Computed values

Pd-Pt-Ni compound Pd₃Pt₂Ni₃ [R3m] by r2SCAN => volume per atom 13.7 Å³/atom
Ti-Mo-Ir-Co compound TiMoIr₂Co₄ [Amm2] by r2SCAN => elastic Debye temperature θD 490.3 K
BaSrCdLaTe₄ [Imma], Imma ordered phase, 100% dissimilar pairs by PBEsol => N(E) within ~0.4 eV of EF 0.528 states/eV per atom, Hill-averaged shear modulus GH 16.91 GPa, modulus of elasticity (Hill average) 44.62 GPa, total-energy difference E − E(ordered P2/m) 10.52 meV atom⁻¹, Voigt-Reuss-Hill Poisson ratio ν_VRH 0.319, polycrystalline longitudinal sound velocity 3.261 km/s
In₂HfBr₂I₄ [C2/m], -1.5% isotropic strain within the (100) plane by HSE06 => maximum distance from Hf to its first-shell neighbors 2.848 Å, lattice strain Δd/d0 of the (100) planes 1.504 %
Sr₂MnN₂O₈ [C2/m] by optPBE-vdW (remark: doubtful: it includes the strain energy of another functional's geometry) => enthalpy of formation -1.34 eV atom⁻¹
Mg-Pd-In compound Mg₅PdIn₂ [I4/mmm], +1% isotropic strain within the (001) plane by PBEsol => volume per atom 20.2 Å³/atom
tin oxide SnO [P6₃mc] by LDA => calculated direct band gap 1.529 eV; vs lab value: SnO (P4/nmm): smallest direct gap 2.5 eV
Sr₂YScAg₄Zn₄ [C2/m] by PBEsol => volume per atom 22.0 Å³/atom
TiSiC₂ [P4̄m2] by HISS => calculated bandgap energy 2.25 eV
lead zirconium oxide PbZrO₃ [R3̄] by r2SCAN => volume per atom 17.2 Å³/atom; vs lab value: PbZrO3 (Pbam): volume 14.25 Å³/atom (300 K, diffraction)
CsNaZn2P2 [P4mm] by r2SCAN => enthalpy of formation -0.49 eV atom⁻¹
Ru-Co-Ni compound RuCo₄Ni₃ [Pmm2] by MGGAC => calculated bandgap energy 0.00 eV
CsRbPdSi2 [P3m1] by PBEsol => volume per atom 41.5 Å³/atom
Ni-Cu compound Ni₅Cu₃ [R3̄m] by r2SCAN => calculated bandgap energy 0.00 eV
Ta-W-Ru compound Ta₂W₃Ru₄ [P3̄m1] by LDA (remark: doubtful: it includes the strain energy of another functional's geometry) => enthalpy of formation 0.08 eV atom⁻¹
silver lanthanum gallium oxide Ag₃LaGa₂O₆ [C2/m], [100] axis strained by +2%, remaining dimensions unchanged by HSE06 => conduction-band effective mass 0.40 m_e
Sc-Pt-Ga compound ScPt₅Ga₂ [I4/mmm] by r2SCAN => calculated bandgap energy 0.00 eV
Nd-Fe-Sn compound Nd₃FeSn [Pm3̄m] by PBEsol (remark: doubtful) => mass density 8.096 g/cm3, avg. NN distance rNN 2.704 Å, lattice parameter along the a axis 4.994 Å, mean distance between the neodymium site and the 2 closest atoms 2.497 Å
ordered Hf₀.₅Ti₀.₅Te₂ [P2/c] by HSE06+D3(BJ) => N(E) within ~0.4 eV of EF 0.249 states/eV per atom
Hf₃SnSe₇Te [P3m1] by r2SCAN => calculated bandgap energy 0.00 eV
hafnium titanium cobalt antimonide Hf₃Ti₃CoSb₂ [P6̄2m] by PBEsol+DMFT => calculated bandgap energy 0.00 eV
silver cobalt iodide Ag₂CoI₄ [P4̄2m], parallel (FM) spin order by sX-LDA => largest single-site spin moment (m_max) 2.818 μB
MgTlO₆Cl [P312] by SevenNet-0 (machine-learned potential) => lowest optical-branch frequency at the BZ center (negative for an imaginary mode) -99.53 1/cm
lanthanum manganese oxide La₂Mn₂O₅ [Pbam], with the lattice vectors of La₂Cu₂O₅ by PBEsol+DMFT => largest local d moment surviving at long times in the paramagnet 4.553 μB, instantaneous d-shell moment (maximum over sites) 4.605 μB